DFT results

CuO7S2 (P-1, triclinic) by B3PW91 -> magnetic moment 0.1 μB per atom
InCrBF6 (P1), spins 120° spiral by LDA+U -> magnetic moment 0.0 μB per atom
Bi4Mg5Sr (P-3m1, trigonal) by vdW-DF-cx (remark: doubtful: it includes the strain energy of another functional's geometry) -> formation energy -0.4 eV per atom
CaLaIr3Rh (R-3m) by HSE -> density of states within about 0.4 eV of the Fermi level 0.507 states/eV per atom
AgF6Rb2Ru (Fm-3m, cubic) by GGA-PBEsol -> spin polarisation near the Fermi level -99.98 %, largest spin moment on one atom 0.815 μB
lithium iron(III) oxide (I4_1/amd, tetragonal), spins up-up-down-down by r²SCAN -> magnetic moment 0.0 μB per atom
PtSiZr (P-62m, hexagonal) by r²SCAN -> volume 16 Å³ per atom; vs experiment: PtSiZr (Pnma): volume = 16.17 Å³/atom (295 K, diffraction)
bismuthinite (bismuth(III) sulfide) (Pnma, orthorhombic), +3% biaxial strain in the (100) plane, other dimensions held by CAM-B3LYP -> theoretical band gap 4.6 eV; vs experiment: unstrained Bi2S3 (orthorhombic, Pnma): band gap = 1.3 eV
platinum ditelluride (Pa-3, cubic) by GGA-PBEsol -> longitudinal speed of sound in a polycrystal 3.746 km/s, transverse speed of sound in a polycrystal 1.687 km/s, elastic Debye temperature 196.7 K
Mg6SeTe5 (C2/m, monoclinic), +2.4% shear strain between [001] and [010] by revTPSS (remark: doubtful) -> electron effective mass 0.23 electron masses
GeS4Sc6Sn (C2/m, monoclinic), +2% uniaxial strain along [010] by r²SCAN -> density of states within about 0.4 eV of the Fermi level 0.504 states/eV per atom, energy relative to the unstrained cell 2.499 meV/atom, uniaxial stress, positive in tension 1.833 GPa
C9H9NO2 (P-1, triclinic), -2.4% biaxial strain in the (001) plane by HSE06+D3 -> theoretical band gap 4.0 eV
ZrTiCu (Cmmm) by GGA-PBEsol -> density of states within about 0.2 eV of the Fermi level 0.640 states/eV per atom, shear modulus (Hill average) 51.80 GPa, Young's modulus (Hill average) 136.5 GPa, Poisson's ratio (Hill average) 0.318, longitudinal speed of sound in a polycrystal 5.391 km/s, transverse speed of sound in a polycrystal 2.788 km/s
CsCl-type cesium bromide, -0.8% biaxial strain in the (110) plane by DD-r2SCANH -> theoretical smallest direct gap 7.140 eV; vs experiment: unstrained CsBr (CsCl type, Pm-3m): band gap = 7.3 eV (mostly low-temperature values)
Ti2Sn3S4Se6 (P3m1) by rev-vdW-DF2 -> theoretical band gap 0.0 eV
TaS2, sheet, +2.4% uniaxial strain in its plane, at right angles to a shortest lattice vector, other dimensions held by r²SCAN -> density of states within about 0.2 eV of the Fermi level 0.796 states/eV per atom, energy relative to the unstrained cell 7.069 meV/atom, uniaxial stress, positive in tension 2.923 N/m
B4Nb3 (Immm, orthorhombic), +2% biaxial strain in the (100) plane, other dimensions held by MS0 -> theoretical band gap 0.0 eV; vs experiment: unstrained B4Nb3 (Immm): band gap = 0 eV (metallic, no gap)
Ir2Bi5O12 (C2/m) by r²SCAN -> shortest distance from O to its first shell of neighbours 1.978 Å, longest distance from O to its first shell of neighbours 2.450 Å
SrLaCuS3 (Cmcm) by r²SCAN -> theoretical smallest direct gap 1.839 eV; vs experiment: SrLaCuS3 (alloy, Pnma): band gap = 1.86 eV (diffuse reflectance)
C2H6Hg2O6S2 (C2/c) by MACE-MPA-0+D3(BJ) (machine-learned potential) (remark: without LO-TO splitting) -> highest zone-center phonon 3087 cm⁻¹
ordered GaTe0.625Se0.375 (Pm, monoclinic), Pm order with 19% unlike pairs by rev-vdW-DF2 -> formation energy -0.4 eV per atom
Au2BiInSn (P3m1, trigonal) by MACE-MPA-0 (machine-learned potential) -> formation energy -0.1 eV per atom
Cu2GeMgSe4 (I-4, tetragonal) by WC -> electron effective mass 0.07 electron masses
ordered Ba0.25Ca0.75O (Pm-3m, cubic) by PBEsol+D3 -> Poisson's ratio (Hill average) 0.244, longitudinal speed of sound in a polycrystal 6.661 km/s, transverse speed of sound in a polycrystal 3.874 km/s, elastic Debye temperature 511.9 K